Computed values

## CsAlTe₂ (space group #40)
PBEsol results
volume: 44.1 A^3/atom

## NbRuNiCu (space group #47)
vdW-DF2 results
volume: 14.6 A^3/atom

## Cd₅S₃SeTe (space group #44)
Stillinger-Weber (force field) results
volume: 27.0 A^3/atom

## Bi3S3O2 (space group I4/mmm), +2.4% biaxial strain in the (001) plane
HSE06+D3(BJ) results
volume: 20.4 A^3/atom
lab value: unstrained Bi3S3O2 (I4/mmm): volume = 20.31 Å³/atom (diffraction)

## Ag₂CuVTe₄ (space group #111)
PBEsol results
volume: 28.5 A^3/atom

## SnGe₁₂Si₃ (space group #156), -1.5% biaxial strain in the (0001) plane
GFN1-xTB (tight binding) results
volume: 23.8 A^3/atom

## beta1-Cu3Al (space group Fm-3m), -0.75% uniaxial strain along [111]
MS-PBEl results
volume: 12.0 A^3/atom

## NbAgIn₂ (space group #123)
LDA results
volume: 18.3 A^3/atom

## HfCrC (space group P3m1)
HSE06 results
volume: 13.9 A^3/atom

## In₃Al₃NP₅ (space group #156)
LDA results
volume: 20.7 A^3/atom

## Zr₂PtSi₂ (space group #71)
SevenNet-0 (machine-learned potential) results
volume: 17.2 A^3/atom

## Mg₃Y₆Cu₂Ni (space group #65), +0.5% biaxial strain in the (010) plane
HSE06 results
volume: 24.5 A^3/atom